According to SevenNet-l3i5 (machine-learned potential), tetragonal BaCaHf₂O₆ (P4/mmm) has a C44 of 65.72 GPa, a VRH Poisson's ratio of 0.270, a polycrystalline longitudinal sound velocity of 6.188 km s⁻¹, a vt (polycrystal) of 3.474 km s⁻¹ and a ΘD (elastic) of 474.0 K.

At the DFT-PBE level, trigonal HgZnSe₂ (P3m1) (remark: doubtful) shows a C44 of 12.58 GPa, a VRH Poisson's ratio of 0.382, a polycrystalline longitudinal sound velocity of 3.279 km s⁻¹, a vt (polycrystal) of 1.434 km s⁻¹ and a ΘD (elastic) of 159.9 K.

At the DFT (LDA) level, WMoO6 (Pm) (+1.5% shear strain between [100] and [010]) shows a calculated Eg^dir of 2.197 eV.

At the DFT-PBEsol level, monoclinic CaSrO₄ (C2/m) shows a theoretical density of 3.953 g/cm3, an average distance from each atom to its closest neighbor of 1.793 Å, a unit cell dimension a of 5.539 Å, a b lattice parameter of 4.758 Å, a c of 6.112 Å and an interaxial angle β in the conventional cell of 90.11 °.

According to revPBE, cubic IrNiSi (F4̄3m) has an average DOS within approximately ±0.2 eV of the Fermi level of 0.883 states/eV per atom and a mean Fermi speed of 3.366 10⁵ m/s.

According to PET-OMat-S (machine-learned potential), FeCo3Ni3Ge (P4mm) has a Hill shear modulus of 79.40 GPa, a polycrystalline Young's modulus (Hill) of 203.3 GPa, a C11 of 219.9 GPa, a C12 of 120.8 GPa, a C13 of 124.3 GPa and a C33 of 210.0 GPa.

At the HSE06@PBE level, monoclinic W₄S₅Se₃ (Pm) (+2% isotropic strain within the (001) plane) shows a calculated Eg^dir of 1.704 eV.

At the DFT-PBEsol level, monoclinic Ti₇IrSi₈ (Pm) (+1% isotropic strain within the (001) plane) shows a volume of 14.5 Å³ per atom.

According to MACE-MPA-0 (machine-learned potential), orthorhombic PdNiSi₂ (Pmc2₁) (uniaxially strained by -1% along [001]) has an E(ε) − E(0) of 0.682 meV per atom and a tension-positive uniaxial stress of -1.634 GPa.

In experiments on GaSe (P63/mmc), the volume is 24.13 Å³/atom (diffraction). According to PBE+D3(BJ), beta-GaSe (P6₃/mmc) has a volume of 24.5 Å³ per atom.

At the DFT-r2SCAN level, trigonal NbWCN (P3m1) shows a volume of 10.8 Å³ per atom.

At the EAM (force field) level, orthorhombic AgAl (Pmmn) (biaxially strained by +2.4% in the (010) plane, cell otherwise fixed) (remark: doubtful: it relaxed to a cell whose proportions differ from the given one's by over 8%) shows a lowest zone-center optical phonon frequency (negative if imaginary) of 71.36 1/cm.

In experiments on CdS (P63mc), the bulk modulus is 59 GPa (hexagonal, polycrystal, 293 K). According to DFT-PBE, wurtzite CdS (P6₃mc) has a bulk modulus K of 53 GPa.

According to DFT-r2SCAN, tetragonal Ba₃TaTi₂O₉ (P4/mmm) has a unit cell dimension a of 4.034 Å, a c of 12.16 Å, a theoretical density of 6.988 g/cm3, an average distance from each atom to its closest neighbor of 2.156 Å, a minimum first-shell distance around Ta of 1.991 Å and a maximum first-shell Ta–neighbour separation r_max of 2.017 Å.

At the DFT-PBEsol level, tetragonal GeY₂O₄ (I4/mmm) shows an E_form of -2.34 eV per atom.

When Ag2O (Pn-3m) is measured, the band gap is 1.4 eV (direct, approximate). At the GW (G₀W₀@LDA) level, cuprite-type Ag₂O shows a calculated electronic band gap of 1.09 eV.